Computed values

As measured, GaP (F-43m) at ambient pressure has a band gap of 2.26 eV (300 K). Calculations on zincblende gallium phosphide (space group F-43m) (at 4 GPa) with DFT (PBEsol) yield a computed electronic band gap of 1.41 eV. With PBE+D3, we obtain for AlB5P6 (space group P-62m) a computed electronic band gap of 0.51 eV. With HSE06@PBE, we obtain for ordered ZnSn0.5Ge0.5O3 (space group R3) (+2% uniaxial strain along [0001]) a computed electronic band gap of 3.84 eV. Calculations on Cd2Sb2Te5 (space group P-3m1) (+2.25% uniaxial strain along [11-20]) with r2SCAN+rVV10 yield a computed electronic band gap of 0.00 eV. Calculations on InPbTe (space group R-3m) with vdW-DF-cx yield a computed electronic band gap of 0.00 eV. Calculations on GeIn2O7Si (space group C2/m) (C2/m order with 100% unlike pairs) with r2SCAN meta-GGA yield a computed electronic band gap of 3.10 eV. Calculations on Al4Cu3Ni (space group P4/mmm) (+1.5% biaxial strain in the (110) plane) with vdW-DF-C09 yield a computed electronic band gap of 0.00 eV. With AM05, we obtain for CsCl-type lithium auride (space group Pm-3m) (+1% biaxial strain in the (111) plane) a computed electronic band gap of 0.00 eV. With DFT (PBEsol), we obtain for ordered Ga0.8Al0.2P0.2As0.8 (space group Cm) (+2.25% biaxial strain in the (001) plane, other dimensions held) a computed electronic band gap of 0.55 eV. Experiment gives unstrained TiO2 (rutile, P42/mnm) a band gap of 3.0 eV. With HSE06 hybrid DFT, we obtain for rutile titanium dioxide (+2% uniaxial strain along [100]) a computed electronic band gap of 3.43 eV. Experiment gives Ta2O5 (phase not stated) a band gap of 4.0 eV (n-type). Calculations on tantalum pentoxide (Ta2O5) (space group I4/mmm) with mBJ yield a computed electronic band gap of 3.18 eV. Calculations on MgZn2S3 (space group Cm) (Imm2 order) with HSEsol yield a computed electronic band gap of 3.76 eV. Calculations on C2N2Nb3Ti (space group P3m1) with rSCAN yield a computed electronic band gap of 0.00 eV. Calculations on ordered Ge0.25Si0.75O2 (space group P-4m2) with PBEsol+D3(BJ) yield a computed electronic band gap of 4.91 eV. With DFT (PBE), we obtain for B2MnMo (space group I-4m2) a computed electronic band gap of 0.00 eV. With HSE06@PBE, we obtain for BiSb3Sn2Te8 (space group Cm) (+1.5% biaxial strain in the (100) plane) (remark: doubtful: the step to a band edge, which was taken from another method's bands, may not hold here) a computed electronic band gap of 0.23 eV.